DFT results

MgCo4Ga3 in P4/mmm was studied in MACE-MPA-0 (machine-learned potential), where its arithmetic mean of the Voigt and Reuss shear moduli equals 75.37 GPa, its E_VRH equals 193.2 GPa, its elastic constant C11 equals 267.1 GPa, its elastic constant C12 equals 64.45 GPa, its elastic constant C13 equals 116.3 GPa and its elastic constant C33 equals 199.9 GPa.
orthorhombic WFeB₂ in Pnma was studied in PET-OMat-S (machine-learned potential), where its arithmetic mean of the Voigt and Reuss shear moduli equals 182.1 GPa, its E_VRH equals 458.1 GPa, its Γ-point frequency of the computational cell's topmost phonon branch equals 887.4 cm⁻¹, its Poisson's ratio (Hill) equals 0.258, its polycrystalline longitudinal elastic wave velocity vl equals 6.888 km/s and its shear sound speed (polycrystalline) equals 3.937 km/s.
tetragonal RuNiPt₆ in I4/mmm was studied in MACE-MPA-0 (machine-learned potential), where its arithmetic mean of the Voigt and Reuss shear moduli equals 78.74 GPa, its E_VRH equals 214.8 GPa, its elastic constant C11 equals 338.8 GPa, its elastic constant C12 equals 230.4 GPa, its elastic constant C13 equals 222.6 GPa and its elastic constant C33 equals 341.9 GPa.
Within DFT-r2SCAN, B2AsSb in R3m is found to have an arithmetic mean of the Voigt and Reuss shear moduli of 106.9 GPa, an E_VRH of 246.5 GPa, an elastic constant C11 of 267.6 GPa, an elastic constant C12 of 47.07 GPa and an elastic constant C13 of 35.29 GPa.
Within PET-MAD-S 1.6 (machine-learned potential), trigonal YScAu₂Ge₂ in P3m1 is found to have an arithmetic mean of the Voigt and Reuss shear moduli of 44.04 GPa, an E_VRH of 115.0 GPa, an elastic constant C11 of 169.8 GPa, an elastic constant C12 of 99.81 GPa, an elastic constant C13 of 61.01 GPa and an elastic constant C33 of 128.3 GPa.
In experiments on Li (Im-3m), the shear modulus is 2.83 GPa (acoustic pulse-echo), the Young's modulus is 10.7 GPa (298 K, Hill average of elastic constants measured by nanoindentation) and the Poisson's ratio is 0.35 (298 K, Hill average of elastic constants measured by nanoindentation). In experiments on Li (bcc, Im-3m), the longitudinal speed of sound is 6030 m/s (293 K) and the Debye temperature is 344 K. In experiments on Li (cubic, Im-3m), the transverse speed of sound is 2.706 km/s (0 K). Within MEAM (force field), 9R Li in R-3m is found to have an arithmetic mean of the Voigt and Reuss shear moduli of 5.41 GPa, an E_VRH of 14.33 GPa, a Poisson's ratio (Hill) of 0.323, a polycrystalline longitudinal elastic wave velocity vl of 6.182 km/s, a shear sound speed (polycrystalline) of 3.160 km/s and a Debye temperature ΘD from the average sound velocity of 380.5 K.
Within SevenNet-l3i5 (machine-learned potential), rhombohedral Mg₂NiGa₃ in R-3m is found to have an arithmetic mean of the Voigt and Reuss shear moduli of 23.15 GPa, an E_VRH of 63.47 GPa, an elastic constant C11 of 104.7 GPa, an elastic constant C12 of 66.93 GPa, an elastic constant C13 of 64.56 GPa and an elastic constant C33 of 142.6 GPa.
orthorhombic ordered Sn₀.₁₂₅Ge₀.₇₅Si₀.₁₂₅ in Amm2 was studied in DFT-PBEsol, where its arithmetic mean of the Voigt and Reuss shear moduli equals 42.26 GPa, its E_VRH equals 104.1 GPa, its Poisson's ratio (Hill) equals 0.232, its Vickers hardness predicted by an empirical model equals 6.382 GPa, its polycrystalline longitudinal elastic wave velocity vl equals 4.888 km/s and its shear sound speed (polycrystalline) equals 2.888 km/s.